Formula, Space group, Case, Theory, Remark, Result, observed
Ti3ZrNb2N6, P3m1, -, GGA-PBEsol, -, V/N 10.2 A^3/atom, -
TiSi3C4, P3m1, -, DFT-LDA, -, V/N 10.8 A^3/atom, -
B2 ScRu, Pm-3m, "+1.5% biaxial strain in the (001) plane, other dimensions held", GGA-PBE, -, density of states within about 0.2 eV of the Fermi energy 1.006 states/eV per atom; ⟨v_F⟩ 4.798 10⁵ m/s; energy relative to the unstrained structure 7.064 meV/atom; mean in-plane normal stress in the tension-positive convention 4.675 GPa, -
CdZn5O6, P3m1, at 4 GPa, WC, -, calculated band gap E_g 0.23 eV, -
ScNbO4, P21/c, -, PET-OMat-S (machine-learned potential), -, bulk modulus K 192 GPa, -
B2 W0.5Mo0.5, -, -, WC, -, density of states within about 0.2 eV of the Fermi energy 0.533 states/eV per atom, -
ordered In0.5Ga0.5P, "Pmn2_1, orthorhombic", biaxially strained by -1.5% in the (001) plane, MACE-MPA-0 (machine-learned potential), -, energy relative to the unstrained structure 3.399 meV/atom; mean in-plane normal stress in the tension-positive convention -1.527 GPa, -
HfSiTe, -, sheet, HSE, doubtful: this k-mesh is coarse for a metal, work function 4.67 eV, -
KSrHfBiO6, "F-43m, cubic", biaxially strained by +2.25% in the (001) plane, vdW-DF-cx, -, calculated band gap E_g 0.61 eV, -
ordered Ga0.5Al0.5N, "Pm, monoclinic", -, DFT-LDA, -, mass density 4.885 g cm⁻³; avg. NN distance r_NN 1.887 angstrom; lattice parameter along the a axis 5.046 angstrom; cell length b 3.115 angstrom; lattice parameter c 10.79 angstrom; cell angle beta (conventional cell) 90.00 °, -
tantalum tin sulfide (TaSnS4), -, "two-dimensional crystal, biaxially strained in plane by +1.2%", DFT-LDA, doubtful, energy relative to the unstrained structure 2.672 meV/atom, -
ordered Zr0.5Ti0.5GeSi, "P2, monoclinic", biaxially strained by -1% in the (001) plane, r²SCAN, -, V/N 15.9 A^3/atom, -
tin sulfide (SnS2), -, two-dimensional crystal, GGA-PBE, -, mean in-plane stiffness (2D Young's modulus) 65.11 N/m, -
lead zirconium selenide (PbZrSe3), "P4mm, tetragonal", -, GGA-PBE, doubtful, directionally averaged hole effective mass (harmonic mean) 0.475 m0, -
ordered W0.75Mo0.25S2, "P-6m2, hexagonal", -, GFN1-xTB (tight binding), -, electron effective mass 0.89 m0, -
thortveitite-type In2Ge2O7, C2/m, +3.6% shear strain between [100] and [010], GGA-PBE, -, electron effective mass 0.24 m0, -
ordered Zr0.2Ti0.8N, "I4/m, tetragonal", -1.2% uniaxial deformation along [100], GFN1-xTB (tight binding), -, energy relative to the unstrained structure 1.197 meV/atom; longitudinal stress in uniaxial tension (+) or compression (−) -3.779 GPa, -
Cd4Hg4S7Se, Pm, +1% biaxial strain in the (001) plane, HSE, -, calculated lowest direct band-gap energy E_dir 1.103 eV, -
indium sulfide (InS), "Pnma, orthorhombic", -, PBEsol+D3(BJ), doubtful: it includes the strain energy of another functional's geometry, energy difference ΔE with respect to the Pnnm phase 71.57 meV/atom, -
Ge5Si, "Imm2, orthorhombic", -1% uniaxial deformation along [100], Tersoff (force field), without LO-TO splitting, highest phonon wavenumber at q = 0 (without LO–TO splitting) 428 cm⁻¹, -
Ru5Cu2Al3 intermetallic, "P2/m, monoclinic", at 15 GPa, GGA-PBE, -, density of states within about 0.2 eV of the Fermi energy 0.956 states/eV per atom, -
tantalum phosphide (TaP), "P-6m2, hexagonal", in the MoP lattice, r²SCAN, -, density of states within about 0.2 eV of the Fermi energy 0.146 states/eV per atom, -
ordered Ge2.5Si0.5N4, "R-3m, rhombohedral", -1.2% uniaxial deformation along [1-100], GGA-PBEsol, -, V/N 9.6 A^3/atom, -
ordered Sn1.5Ge0.5C, "I-4m2, tetragonal", -, DFT-LDA, -, density of states within about 0.2 eV of the Fermi energy 0.319 states/eV per atom, -
hafnium tungsten tantalum oxide (HfW2TaO8), "P2/m, monoclinic", -, BLYP, doubtful: it includes the strain energy of another functional's geometry, formation energy from the elements -2.51 eV per atom, -
ordered Mo0.5W0.5N, "P3m1, trigonal", -, r²SCAN, -, V/N 10.0 A^3/atom, -
ordered W0.75Mo0.25SSe, "Cm, monoclinic", biaxially strained by +1.6% in the (100) plane, PBE+D3(BJ), -, lattice parameter along the a axis 25.47 angstrom; cell length b 3.267 angstrom; lattice parameter c 5.646 angstrom; mass density 7.875 g cm⁻³; avg. NN distance r_NN 2.456 angstrom; shortest bond length from S to its first coordination sphere 2.406 angstrom, -
cubic BP, -, -, GW (G0W0 from PBE), -, calculated band gap E_g 1.97 eV, band gap 2.0 eV (298 K)
MoSSe, "P-6m2, hexagonal", biaxially strained by +1.2% in the (0001) plane, GFN1-xTB (tight binding), doubtful: it relaxed to a cell whose proportions differ from the given one's by over 8%, electron effective mass 0.80 m0, -
HfSiO4, "Cmmm, orthorhombic", at 6 GPa, MACE-MPA-0 (machine-learned potential), -, V/N 9.9 A^3/atom, HfSiO4 (I41/amd) at ambient pressure: volume 10.73 Å³/atom (diffraction)
tantalum vanadium oxide (Ta3VO10), "Pm, monoclinic", biaxially strained by +3.6% in the (001) plane, DFT-LDA, doubtful, electron effective mass 3.43 m0, -
barium lanthanum niobium oxide (Ba2LaNbO6), "C2/m, monoclinic", "+2% (100) biaxial strain, out-of-plane dimension fixed", GGA-PBE, -, energy relative to the unstrained structure 10.92 meV/atom; mean in-plane normal stress in the tension-positive convention 5.300 GPa, -